First-principles data

* ramsdellite manganese dioxide (Pnma, orthorhombic): r2SCAN+U largest atomic magnetic moment 2.59 μ_B, spontaneous magnetization 0.00 T, lowest energy among non-FM spin configurations, referenced to FM -25.4 meV per magnetic atom; vs experiment: MnO2 (rutile, P42/mnm): ordered moment = 2.34 μB (for Mn, neutron scattering)
* ZnInAlAs₂Te (Cm, monoclinic): r2SCAN+rVV10 bulk modulus K 62 GPa
* Ta₂Mo₂C₃ (P4/nmm, tetragonal): r²SCAN modulus of elasticity in shear 177.3 GPa, Young's modulus 449 GPa
* LiFeSe₂ (P3m1, trigonal): r2SCANh calculated bandgap energy 1.50 eV
* Cs2Mg2Be3F12 (P213), (100) surface, another cut: r²SCAN E_surf 0.66 J m-2
* Cu2FeF6 (P-1): r2SCAN+U largest atomic magnetic moment 4.05 μ_B, spontaneous magnetization 0.09 T, abs((N_↑ − N_↓)/(N_↑ + N_↓)) at EF 100 %
* SrCo2Rh3 (P6/mmm), double counting: fixed, bands: pbesol, kelvin: 600: PBEsol+DMFT at 600 K with a fixed double counting, paramagnetic charge gap of the paramagnetic DMFT solution 0.0 eV, DMFT mass enhancement 1/Z 2.83, DMFT Sommerfeld coefficient per mole of formula units 82.6 mJ/(mol K²), largest screened local moment along one axis from paramagnetic DMFT 1.35 μ_B, largest DMFT instantaneous on-site magnetic moment (z component) 1.81 μ_B
* yttrium carbodiimide (C2/m, monoclinic): r²SCAN modulus of elasticity in shear 46 GPa, Young's modulus 122 GPa